ytterbium(II) telluride (space group Fm-3m) was studied in r2SCANh, where its isotropic shear modulus equals 29.8 GPa, its isotropic Young's modulus equals 72.0 GPa, its isotropic Poisson's ratio equals 0.209, its elastic constant C11 equals 103 GPa, its elastic constant C12 equals 10.2 GPa and its elastic constant C13 equals 10.2 GPa. In the lab, LiH (Fm-3m) shows a shear modulus of 35.9 GPa (polycrystal, 298 K, 6Li isotope, ultrasound), a Young's modulus of 79.3 GPa (polycrystal, 298 K, 7Li isotope, Voigt average of single-crystal constants, ultrasound), a Poisson's ratio of 0.106 (isotropic average of measured elastic constants), a C11 of 63.6 GPa (single crystal, ultrasonic sound velocity) and a C12 of 14.9 GPa (298 K, adiabatic, 7Li isotope). Within AM05, LiH (space group Fm-3m) is found to have an isotropic shear modulus of 43.3 GPa, an isotropic Young's modulus of 92.0 GPa, an isotropic Poisson's ratio of 0.0619, an elastic constant C11 of 86.1 GPa, an elastic constant C12 of 9.5 GPa and an elastic constant C13 of 9.5 GPa. scheelite-type lead tungsten oxide (space group I41/a) was studied in LDA, where its isotropic shear modulus equals 24.8 GPa, its isotropic Young's modulus equals 67.6 GPa, its isotropic Poisson's ratio equals 0.365, its elastic constant C11 equals 125 GPa, its elastic constant C12 equals 87.7 GPa and its elastic constant C13 equals 58.7 GPa. palladium monohydride (space group Fm-3m) was studied in SCAN, where its isotropic shear modulus equals 39.0 GPa, its isotropic Young's modulus equals 110 GPa, its isotropic Poisson's ratio equals 0.406, its elastic constant C11 equals 220 GPa, its elastic constant C12 equals 183 GPa and its elastic constant C13 equals 183 GPa. Measurements on Ca(OH)2 (P-3m1) find a shear modulus of 21.2 GPa (single crystal, Brillouin scattering), a Young's modulus of 52.2 GPa (single crystal, Brillouin scattering), a Poisson's ratio of 0.23 (single crystal, Brillouin scattering), a C11 of 99.28 GPa (portlandite), a C12 of 32.1 GPa (single crystal, Brillouin scattering) and a C13 of 8.4 GPa (single crystal, Brillouin scattering). Within MS2, portlandite calcium dihydroxide is found to have an isotropic shear modulus of 20.2 GPa, an isotropic Young's modulus of 50.7 GPa, an isotropic Poisson's ratio of 0.258, an elastic constant C11 of 104 GPa, an elastic constant C12 of 33.7 GPa and an elastic constant C13 of 10.0 GPa. When Mg2Ge (Fm-3m) is measured, the shear modulus is 46.8 GPa (Voigt average from measured stiffnesses), the C11 is 117.9 GPa and the C12 is 23 GPa. antifluorite dimagnesium germanide was studied in PBE0, where its isotropic shear modulus equals 48.2 GPa, its isotropic Young's modulus equals 112 GPa, its isotropic Poisson's ratio equals 0.161, its elastic constant C11 equals 121 GPa, its elastic constant C12 equals 22.0 GPa and its elastic constant C13 equals 22.0 GPa. chalcopyrite CGSe was studied in B3LYP, where its isotropic shear modulus equals 30.5 GPa, its isotropic Young's modulus equals 77.6 GPa, its isotropic Poisson's ratio equals 0.270, its elastic constant C11 equals 81.8 GPa, its elastic constant C12 equals 42.0 GPa and its elastic constant C13 equals 43.9 GPa. Experimentally, Tl (P63/mmc) has a shear modulus of 2.8 GPa (hexagonal), a Young's modulus of 7.85 GPa (hcp), a Poisson's ratio of 0.45 (α-Tl, hcp), a C11 of 40.8 GPa (single crystal, 300 K), a C12 of 35.4 GPa (hexagonal, single crystal, 298 K, adiabatic) and a C13 of 29 GPa (hexagonal, single crystal, 298 K, adiabatic). elemental thallium (space group P63/mmc) was studied in MS2, where its isotropic shear modulus equals 6.70 GPa, its isotropic Young's modulus equals 19.0 GPa, its isotropic Poisson's ratio equals 0.416, its elastic constant C11 equals 43.5 GPa, its elastic constant C12 equals 35.7 GPa and its elastic constant C13 equals 30.4 GPa. Experimentally, KI (Fm-3m) has a shear modulus of 5.96 GPa (NaCl structure, polycrystal, 298 K, Voigt-Reuss-Hill average of single-crystal constants, from single-crystal elastic constants), a Young's modulus of 14 GPa, a Poisson's ratio of 0.3, a C11 of 26.7 GPa (adiabatic) and a C12 of 4.3 GPa (cubic, single crystal, 298 K). rock-salt potassium iodide was studied in r2SCAN+D3, where its isotropic shear modulus equals 7.11 GPa, its isotropic Young's modulus equals 18.2 GPa, its isotropic Poisson's ratio equals 0.278, its elastic constant C11 equals 34.9 GPa, its elastic constant C12 equals 3.0 GPa and its elastic constant C13 equals 3.0 GPa. Within PBE0, terbium tetraboride (space group P4/mbm) is found to have an isotropic shear modulus of 152 GPa, an isotropic Young's modulus of 360 GPa, an isotropic Poisson's ratio of 0.182, an elastic constant C11 of 478 GPa, an elastic constant C12 of 75.7 GPa and an elastic constant C13 of 32.5 GPa. As measured, TiO2 (P42/mnm) has a shear modulus of 111.6 GPa (Hill average of measured elastic constants), a Young's modulus of 273 GPa (density 4200 kg/m3, read from graph), a Poisson's ratio of 0.28 (296 K, purity 99.6%, sample density 4.01 g/cm3), a C11 of 267.4 GPa (rutile, single crystal), a C12 of 177 GPa (rutile, 298 K) and a C13 of 146 GPa (rutile, 298 K). rutile TiO2 (space group P42/mnm) was studied in revPBE+D3, where its isotropic shear modulus equals 105 GPa, its isotropic Young's modulus equals 271 GPa, its isotropic Poisson's ratio equals 0.294, its elastic constant C11 equals 262 GPa, its elastic constant C12 equals 197 GPa and its elastic constant C13 equals 154 GPa. PRe2 (space group Pnma) was studied in HSE06+D3, where its isotropic shear modulus equals 234 GPa, its isotropic Young's modulus equals 580 GPa, its isotropic Poisson's ratio equals 0.238, its elastic constant C11 equals 784 GPa, its elastic constant C12 equals 243 GPa and its elastic constant C13 equals 240 GPa. Experimentally, BN (F-43m) has a shear modulus of 409 GPa (cubic), a Young's modulus of 900 GPa (cubic, polycrystal, sintered), a Poisson's ratio of 0.12 (cubic, polycrystal, 298 K), a C11 of 820 GPa (cubic (c-BN)) and a C12 of 190 GPa (cubic (c-BN)). boron nitride (space group F-43m) was studied in r2SCAN+D3, where its isotropic shear modulus equals 409 GPa, its isotropic Young's modulus equals 913 GPa, its isotropic Poisson's ratio equals 0.116, its elastic constant C11 equals 831 GPa, its elastic constant C12 equals 179 GPa and its elastic constant C13 equals 179 GPa. Experimentally, Fe2O3 (R-3c) has a shear modulus of 93 GPa (trigonal, 293 K, polycrystal average from single-crystal data), a Young's modulus of 275 GPa (hematite), a Poisson's ratio of 0.308 (hematite, polycrystal, 298 K, ultrasonic interferometry) and a C11 of 355.9 GPa (single crystal, 298 K, ultrasonic). α-diiron trioxide (space group R-3c) was studied in revPBE+D3, where its isotropic shear modulus equals 70.9 GPa, its isotropic Young's modulus equals 187 GPa, its isotropic Poisson's ratio equals 0.319, its elastic constant C11 equals 285 GPa, its elastic constant C12 equals 135 GPa and its elastic constant C13 equals 113 GPa. Experimentally, AlN3Ti4 (P63/mmc) has a shear modulus of 127 GPa (polycrystal, less than 1 vol% TiN), a Young's modulus of 310 GPa (polycrystal, 295 K, ultrasonic pulse-echo) and a Poisson's ratio of 0.22. Within MS2, AlN3Ti4 (space group P63/mmc) is found to have an isotropic shear modulus of 164 GPa, an isotropic Young's modulus of 391 GPa, an isotropic Poisson's ratio of 0.195, an elastic constant C11 of 435 GPa, an elastic constant C12 of 109 GPa and an elastic constant C13 of 111 GPa. When CuZn (Pm-3m) is measured, the shear modulus is 36.9 GPa (298 K, Hill average of single-crystal elastic constants, ultrasonic), the Poisson's ratio is 0.356 (298 K, adiabatic, Hill average of single-crystal elastic constants, ultrasonic), the C11 is 127.9 GPa (beta-brass, single crystal, 298 K, ultrasonic pulsing) and the C12 is 109.7 GPa (single crystal). When CuZn (bcc) is measured, the Young's modulus is 98.067 GPa (polycrystal). Within HSEsol, β-brass (CuZn) is found to have an isotropic shear modulus of 42.6 GPa, an isotropic Young's modulus of 115 GPa, an isotropic Poisson's ratio of 0.350, an elastic constant C11 of 141 GPa, an elastic constant C12 of 121 GPa and an elastic constant C13 of 121 GPa. Measurements on AlN (P63mc) find a shear modulus of 131 GPa (ceramic, average over several tests, plate impact tests), a Young's modulus of 310 GPa (hexagonal), a Poisson's ratio of 0.25 (hexagonal, ceramic), a C11 of 410 GPa, a C12 of 140 GPa (hexagonal, single crystal, extracted by fitting measured SAW data, surface acoustic wave velocities) and a C13 of 99 GPa (wurtzite, 298 K). Within MS2, wurtzite AlN (space group P63mc) is found to have an isotropic shear modulus of 128 GPa, an isotropic Young's modulus of 320 GPa, an isotropic Poisson's ratio of 0.246, an elastic constant C11 of 402 GPa, an elastic constant C12 of 139 GPa and an elastic constant C13 of 107 GPa. CoP3 (space group Im-3) was studied in rVV10, where its isotropic shear modulus equals 112 GPa, its isotropic Young's modulus equals 264 GPa, its isotropic Poisson's ratio equals 0.177, its elastic constant C11 equals 295 GPa, its elastic constant C12 equals 56.9 GPa and its elastic constant C13 equals 56.9 GPa. As measured, BAs (F-43m) has a shear modulus of 128 GPa (zinc blende, single crystal, from measured elastic constants), a Young's modulus of 388 GPa (cubic, single crystal), a Poisson's ratio of 0.22 (cubic), a C11 of 285 GPa (cubic, single crystal, 298 K) and a C12 of 76 GPa (single crystal, 295 K, picosecond interferometry). cubic boron monoarsenide (space group F-43m) was studied in LAK, where its isotropic shear modulus equals 140 GPa, its isotropic Young's modulus equals 313 GPa, its isotropic Poisson's ratio equals 0.115, its elastic constant C11 equals 289 GPa, its elastic constant C12 equals 59.0 GPa and its elastic constant C13 equals 59.0 GPa. Measurements on AlO(OH) (Pmn21) find a shear modulus of 145.2 GPa (single crystal, Brillouin scattering). δ-aluminium oxide hydroxide (space group Pmn21) was studied in BLYP, where its isotropic shear modulus equals 108 GPa, its isotropic Young's modulus equals 247 GPa, its isotropic Poisson's ratio equals 0.146, its elastic constant C11 equals 388 GPa, its elastic constant C12 equals 67.3 GPa and its elastic constant C13 equals 105 GPa. In experiments on FeTi (Pm-3m), the C11 is 310 GPa (B2 (CsCl type), ultrasonic resonance and velocity) and the C12 is 86 GPa (B2 (CsCl type), ultrasonic resonance and velocity). FeTi (space group Pm-3m) was studied in vdW-DF3-opt2, where its isotropic shear modulus equals 99.9 GPa, its isotropic Young's modulus equals 258 GPa, its isotropic Poisson's ratio equals 0.290, its elastic constant C11 equals 405 GPa, its elastic constant C12 equals 105 GPa and its elastic constant C13 equals 105 GPa. In experiments on SrTiO3 (Pm-3m), the shear modulus is 116.78 GPa (perovskite, 298 K, Hill average of single-crystal elastic constants, ultrasonic pulse), the Young's modulus is 285 GPa, the Poisson's ratio is 0.23, the C11 is 315.6 GPa (single crystal, 300 K) and the C12 is 102.5 GPa (single crystal, 293 K, ultrasonic). Within MS2, cubic SrTiO3 (space group Pm-3m) is found to have an isotropic shear modulus of 121 GPa, an isotropic Young's modulus of 299 GPa, an isotropic Poisson's ratio of 0.235, an elastic constant C11 of 351 GPa, an elastic constant C12 of 106 GPa and an elastic constant C13 of 106 GPa. Within revPBE, spinel CdCr2Se4 (space group Fd-3m) is found to have an isotropic shear modulus of 24.8 GPa, an isotropic Young's modulus of 65.4 GPa, an isotropic Poisson's ratio of 0.320, an elastic constant C11 of 83.1 GPa, an elastic constant C12 of 49.5 GPa and an elastic constant C13 of 49.5 GPa. alpha-As2Te3 (space group C2/m) was studied in LAK, where its isotropic shear modulus equals 9.81 GPa, its isotropic Young's modulus equals 24.9 GPa, its isotropic Poisson's ratio equals 0.271, its elastic constant C11 equals 24.7 GPa, its elastic constant C12 equals 7.8 GPa and its elastic constant C13 equals 8.6 GPa.